DFT results

At the PBE0 level, rhombohedral CuAlSe2 (R3m) shows a calculated energy band gap of 0.86 eV. Experiment gives CuAlSe2 (I-42d) a band gap of 2.67 eV (295 K). At the rMS-RPBEl level, tetragonal La2Pd4Al3Si (P-4m2) (under biaxial strain of +0.8% in the (100) plane) (remark: doubtful) shows a density of states N(E) averaged over approximately E_F ± 0.2 eV of 0.622 states/eV per atom. According to PBEsol, rhombohedral YFe3B4O12 (R32) (16 GPa) has a total magnetic moment per atom of 0.75 Bohr magnetons per atom. At the PBEsol+DMFT level, orthorhombic Mn4Pt2LiCu (C222) shows a highest long-lived on-site d-electron moment in the paramagnetic (PM) phase of 3.777 Bohr magnetons and a maximum equal-time d-shell moment of 3.887 Bohr magnetons. According to r²SCAN+SOC, tetragonal In3P2Sb (I4/mmm) has a density of states N(E) averaged over approximately E_F ± 0.2 eV of 0.490 states/eV per atom. According to PBEsol, Pb2MgSnSe2S2 (Pm) has an average distance from the Mg site to its 6 nearest neighbors of 2.767 angstrom. According to LDA, monoclinic C2H8MnN2O4Te2 (P2_1/c) (8 GPa) has a total magnetic moment per atom of 0.26 Bohr magnetons per atom. At the TASK level, Mg8SeTe7 (Fmm2) (-0.75% biaxial strain in the (100) plane) (remark: doubtful) shows a m_e* of 0.35 m₀. At the PBEsol level, monoclinic Sc5HfN6 (C2/m) (-1.5% [100] uniaxial strain) shows a density of states N(E) averaged over approximately E_F ± 0.4 eV of 0.120 states/eV per atom, an elastic strain energy of 3.428 meV/atom and a σ (uniaxial, tension positive) of -6.371 GPa. According to EAM (force field), Pt2Cu3Au3 (P2/m) has a mean atomic volume of 14.5 Å3/atom. At the HSE06 level, CrW3C2N2 (P3m1) shows an elastic stiffness coefficient c33 of 900.7 GPa, an elastic stiffness coefficient c44 of 298.1 GPa, a ν_VRH of 0.215, an aggregate compressional wave velocity V_P of 7.472 km s⁻¹, a transverse sound velocity v_t of the polycrystalline aggregate of 4.504 km s⁻¹ and a Debye temperature derived from elastic moduli of 698.0 K. According to LAK, tetragonal InAl4As4Sb (I-4m2) (8 GPa) has a mean atomic volume of 23.6 Å3/atom. According to SCAN+rVV10, cubic ZnPo (F-43m) has an E_f of -0.17 eV atom⁻¹. According to HSE12s, tetragonal CaTiIrAl (P4_222) has a calculated energy band gap of 0.40 eV. According to HSE06, monoclinic H2V2O5 (C2/m) (under biaxial strain of +2.4% in the (001) plane) has a total magnetic moment per atom of 0.22 Bohr magnetons per atom. According to PBEsol, tetragonal CsRb3Pd2H8 (P-4) has a mean atomic volume of 21.2 Å3/atom.